optB88-vdW predicts that RuAl₂ [I4/mmm, No. 139] ((001) in-plane biaxial strain of -0.5%) has a mean atomic volume of 14.2 Å³/atom. PET-OMat-S (machine-learned potential) predicts that ordered Si₀.₅Ge₀.₅ [P3̄m1, No. 164] ((0001) in-plane biaxial strain of +2.4%) has a mean atomic volume of 22.9 Å³/atom. PBE gives anti-Ruddlesden-Popper Ca₄Sb₂O a mean atomic volume of 26.0 Å³/atom. When Ca4Sb2O (I4/mmm) is measured, the volume is 25.53 Å³/atom (diffraction). r²SCAN gives Ge6SeTe5 [Cm] (-1% biaxial strain in the (001) plane) a mean atomic volume of 27.0 Å³/atom. r²SCAN predicts that CoSe [P63/mmc] has a mean atomic volume of 14.4 Å³/atom. When it is measured, the volume is 15.12 Å³/atom (diffraction). PBEsol gives layered LiTiS2 [P-3m1] a mean atomic volume of 15.4 Å³/atom. Experiment gives LiTiS2 (P-3m1) a volume of 16.03 Å³/atom (diffraction). PBEsol predicts that BaSrAu10 [P6/mmm] (-1.6% uniaxial strain along [0001]) has a mean atomic volume of 21.0 Å³/atom. LDA predicts that Ti₂Sn₂S₇Se [P3m1, No. 156] (ε_[11̄00] = -1.2%, uniaxial) has a mean atomic volume of 20.1 Å³/atom. PBE+D3(BJ) predicts that vanadium diselenide [R3m, No. 160] has a mean atomic volume of 19.0 Å³/atom. r²SCAN predicts that WMoP₃As [Cm, No. 8] has a mean atomic volume of 15.3 Å³/atom. MACE-MPA-0 (machine-learned potential) gives Cd₂HfZrO₆ [P4/mmm, No. 123] a mean atomic volume of 14.0 Å³/atom. PBEsol predicts that SmRhIn5 [P4/mmm] has a mean atomic volume of 22.7 Å³/atom.